Computed values

When ordered Ga₀.₅Al₀.₅BN₂ (No. 25) is calculated with rev-vdW-DF2, the volume per atom is 10.2 A^3/atom.
We ran r2SCAN+rVV10 on WMoS3Se (P3m1) and found that its volume per atom is 18.7 A^3/atom.
We ran PBEsol on SnAgAu₂ (No. 225) and found that its volume per atom is 18.7 A^3/atom.
When TiSnSr₂O₆ (No. 123) (initial structure: P4/mmm) is calculated with PBE, the volume per atom is 13.2 A^3/atom.
When ordered Ga₀.₇₅Al₀.₂₅N (No. 215) (under biaxial strain of -0.8% in the (001) plane) is calculated with PET-MAD-S 1.6+D3(BJ) (machine-learned potential), the volume per atom is 11.0 A^3/atom.
We ran r2SCAN on Pb₃C₂Ge (No. 156) (6 GPa) and found that its volume per atom is 20.8 A^3/atom.
When Mo₂NbTi (No. 10) is calculated with PBEsol, the volume per atom is 15.8 A^3/atom.
When ordered Mg₀.₂₅Zn₀.₇₅S₀.₇₅Te₀.₂₅ (No. 156) (ε_[112̄0] = -1.5%, uniaxial) is calculated with PBEsol, the volume per atom is 22.0 A^3/atom.
We ran LDA on ordered Cd₀.₅Zn₀.₅Se₀.₅Te₀.₅ (No. 25) and found that its volume per atom is 26.7 A^3/atom.
We ran LDA on IrRu₂NbO₈ (No. 35) (ε_[001] = -1%, uniaxial) and found that its volume per atom is 10.5 A^3/atom.
When ordered Cd₀.₈Zn₀.₂Te (No. 44) is calculated with PBE, the volume per atom is 34.5 A^3/atom.
When PdCoSbAs (No. 25) (under biaxial strain of +1.2% in the (001) plane) is calculated with r2SCAN, the volume per atom is 17.2 A^3/atom.
We ran GFN1-xTB (tight binding) on Al₄NP₂As (No. 160) and found that its volume per atom is 19.3 A^3/atom.
Experimentally, BaFCl (P4/nmm) has a volume of 23.25 Å³/atom (diffraction). When BaFCl (No. 216) is calculated with PET-MAD-S 1.6 (machine-learned potential), the volume per atom is 27.2 A^3/atom.
As measured, LaB2O4Cl (P-1) at ambient pressure has a volume of 13.53 Å³/atom (diffraction). When LaB₂O₄Cl (No. 2) (12 GPa) is calculated with MACE-MPA-0 (machine-learned potential), the volume per atom is 12.1 A^3/atom.
We ran PET-MAD-S 1.6+D3(BJ) (machine-learned potential) on ordered YSc₀.₅In₀.₅N₂ (No. 12) (ε_[001] = +1.2%, uniaxial) and found that its volume per atom is 13.2 A^3/atom.
When GeSn₂ZnO₄ (No. 44) (3 GPa) is calculated with r2SCAN+rVV10, the volume per atom is 14.8 A^3/atom.
We ran PBEsol on CuSbF₄ (No. 65) (2 GPa) and found that its volume per atom is 14.3 A^3/atom.
Experimentally, MgO (Fm-3m) at ambient pressure has a volume of 9.34 Å³/atom (diffraction). We ran LDA on h-magnesium oxide (No. 194) (16 GPa) and found that its volume per atom is 9.8 A^3/atom.
When Fe3CoS2Se2 (Pm) (-3% uniaxial strain along [100]) is calculated with PET-OMat-S (machine-learned potential), the volume per atom is 13.3 A^3/atom.
Experiment gives unstrained AlAsO4 (P3121) a volume of 13.61 Å³/atom (173 K, diffraction). When alpha-aluminum arsenate (under biaxial strain of +3% in the (0001) plane) is calculated with PBE, the volume per atom is 15.3 A^3/atom.
We ran PBEsol on Zn₃STe₂ (No. 21) and found that its volume per atom is 24.7 A^3/atom.
We ran PET-MAD-S 1.6 (machine-learned potential) on Cd₇S₂Se₅ (No. 71) (ordering with Immm symmetry, 43% of pairs unlike) and found that its volume per atom is 22.1 A^3/atom.
We ran MACE-MPA-0 (machine-learned potential) on AlInMgO₄ (No. 160) (ε_[11̄00] = -1%, uniaxial) and found that its volume per atom is 11.5 A^3/atom.
As measured, unstrained TiO2 (I41/amd) has a volume of 11.35 Å³/atom (298 K, diffraction). We ran PET-MAD-S 1.6 (machine-learned potential) on anatase TiO2 (I41/amd) (+2% biaxial strain in the (001) plane) and found that its volume per atom is 11.5 A^3/atom.
When SnAu₂Pd (No. 216) is calculated with PBE, the volume per atom is 18.6 A^3/atom.
When TaSiC₂ (No. 186) is calculated with MACE-MPA-0 (machine-learned potential), the volume per atom is 12.3 A^3/atom.
We ran PBEsol on Ba2Sn3 (Immm) (+1.6% biaxial strain in the (010) plane) and found that its volume per atom is 35.2 A^3/atom.
We ran PBEsol on ordered NiGe₀.₅Si₀.₅ (No. 26) (under biaxial strain of +2.4% in the (001) plane) and found that its volume per atom is 12.8 A^3/atom.
We ran MACE-MPA-0 (machine-learned potential) on FeMnTe₂ (No. 164) (under biaxial strain of -0.5% in the (0001) plane) and found that its volume per atom is 20.7 A^3/atom.
When ScBiO2Te (I4mm) is calculated with MACE-MPA-0 (machine-learned potential), the volume per atom is 18.6 A^3/atom.
When Ga₅InP₃As₃ (No. 6) (ε_[001] = +1%, uniaxial) is calculated with MACE-MPA-0+D3(BJ) (machine-learned potential), the volume per atom is 22.5 A^3/atom.